Computed values

According to r2SCAN meta-GGA, monoclinic Ca2Pd6As (space group C2/m) has a cell volume per atom of 18.0 Å³/atom.
According to r2SCAN meta-GGA, monoclinic Y3Al2Sn4 (space group C2/m) has a cell volume per atom of 25.5 Å³/atom.
At the r²SCAN+rVV10 level, monoclinic Cs3Tm11Te18 (space group C2/m) shows a cell volume per atom of 35.5 Å³/atom.
At the r2SCAN meta-GGA level, hexagonal MgCuGa (space group P-62m) shows a cell volume per atom of 15.4 Å³/atom.
At the r2SCAN meta-GGA level, hexagonal HfSb (space group P6_3/mmc) shows a cell volume per atom of 24.8 Å³/atom.
At the r2SCAN meta-GGA level, orthorhombic CeAgSi2 (space group Cmcm) shows a cell volume per atom of 19.7 Å³/atom.
According to r2SCAN meta-GGA, monoclinic Ba2Ca(HPO4)2(H2PO4)2 (space group P2_1/c) has a cell volume per atom of 11.8 Å³/atom. Experimentally, it has a volume of 11.74 Å³/atom (293 K, diffraction).
According to r²SCAN+U, Ca2LaMn2O7 (space group Cmcm) has a cell volume per atom of 11.9 Å³/atom.
At the r2SCAN meta-GGA level, hexagonal Ti4InSnN2 (space group P-6m2) shows a cell volume per atom of 14.3 Å³/atom.
According to r2SCAN meta-GGA, tetragonal SrYIn2 (space group P4/mmm) has a cell volume per atom of 29.4 Å³/atom.
At the r²SCAN+U level, monoclinic YbMnSi2O7 (space group C2) shows a cell volume per atom of 11.4 Å³/atom.
According to r²SCAN+U, triclinic Cs3Rb2VF9 (space group P-1) has a cell volume per atom of 21.8 Å³/atom.
At the r2SCAN meta-GGA level, tetragonal Fe2Ni9Sb (space group P4/mmm) shows a cell volume per atom of 11.5 Å³/atom.
According to r2SCAN meta-GGA, tetragonal SrIr4Si2 (space group P4_2/mnm) has a cell volume per atom of 16.2 Å³/atom.
At the r2SCAN meta-GGA level, trigonal Cu3(PO4)2 (space group P-3m1) shows a cell volume per atom of 13.5 Å³/atom. As measured, Cu3(PO4)2 (P-1) has a volume of 10.82 Å³/atom (diffraction).
According to r2SCAN meta-GGA, MnTeSe (space group F-43m) has a cell volume per atom of 24.8 Å³/atom.
At the r2SCAN meta-GGA level, tetragonal CaAl3Ge (space group I4mm) shows a cell volume per atom of 20.4 Å³/atom.
At the r²SCAN+rVV10 level, rhombohedral MgAs2Se4 (space group R-3m) shows a cell volume per atom of 22.6 Å³/atom.
At the r²SCAN+rVV10 level, monoclinic HgAu2Cl8 (space group C2/c) shows a cell volume per atom of 26.4 Å³/atom.
At the r2SCAN meta-GGA level, orthorhombic CaAg2In4 (space group Pnma) shows a cell volume per atom of 23.6 Å³/atom.
According to r2SCAN meta-GGA, Hf2NbC3 (space group Immm) has a cell volume per atom of 12.0 Å³/atom.
At the r2SCAN meta-GGA level, HfMoMn (space group Imma) shows a cell volume per atom of 16.5 Å³/atom.
At the r2SCAN meta-GGA level, tetragonal CaMoRuP2 (space group I-4m2) shows a cell volume per atom of 16.8 Å³/atom.
At the r²SCAN+rVV10 level, K6HgO2 (space group P-31m) shows a cell volume per atom of 35.5 Å³/atom.